Simulation summary

- Br2O4Sr in Fddd, no. 70: r2SCAN, of the electrons alone, at long wavelengths refractive index 1.913, birefringence 0.379
- TbScS3 in Pnma: r2SCAN, of the electrons alone, at long wavelengths refractive index 2.696, birefringence 0.084
- F3Sb in Aea2, no. 41: r2SCAN, of the electrons alone, at long wavelengths refractive index 1.648, birefringence 0.088; vs expt.: F3Sb (Ama2): refractive index 1.629 (powder, at 589 nm, greatest principal value, grain immersion in white light)
- F6Li2Zr in P4_2/mnm, no. 136: r2SCAN, of the electrons alone, at long wavelengths refractive index 1.484, birefringence 0.025
- Sr2YVO6 in P21/c: r2SCAN, of the electrons alone, at long wavelengths refractive index 2.281, birefringence 0.007
- F4Li2Pd in P-1, no. 2: r2SCAN, of the electrons alone, at long wavelengths refractive index 1.530, birefringence 0.165
- BaO12Rb4W3 in P6_3, no. 173: r2SCAN, of the electrons alone, at long wavelengths refractive index 1.575, birefringence 0.006
- MoO6Te in Pc, no. 7: r2SCAN, of the electrons alone, at long wavelengths refractive index 2.283, birefringence 0.174
- Ag3BrCl2 in P-3m1, no. 164: r2SCAN, of the electrons alone refractive index 2.186, birefringence 0.014
- B3O6Y in C2, no. 5: r2SCAN, of the electrons alone, at long wavelengths refractive index 1.638, birefringence 0.126
- K2Si4O9 in P212121: r2SCAN, of the electrons alone, at long wavelengths refractive index 1.556, birefringence 0.015; vs expt.: K2Si4O9 (amorphous): refractive index 1.495 (at 589 nm)
- B3Ca4LiO9 in Cc, no. 9: r2SCAN, of the electrons alone, at long wavelengths refractive index 1.705, birefringence 0.037
- ThSe2 in P-62m: r2SCAN, of the electrons alone, at long wavelengths refractive index 3.195, birefringence 0.072
- O12Rb2Sr2W3 in R-3, no. 148: r2SCAN, of the electrons alone, at long wavelengths refractive index 2.159, birefringence 0.080
- CaO3Ti in R-3, no. 148: HSE06, of the electrons alone, at long wavelengths refractive index 2.012, birefringence 0.194; vs expt.: CaO3Ti (perovskite, Pnma): size of the birefringence 0.017 (at 589 nm); CaO3Ti (perovskite, optically isometric): refractive index 2.38 (at 589 nm, stabilised by a few per cent calcium aluminate in solid solution)
- Ga3O7P in R3m, no. 160: r2SCAN, of the electrons alone, at long wavelengths refractive index 1.792, birefringence 0.014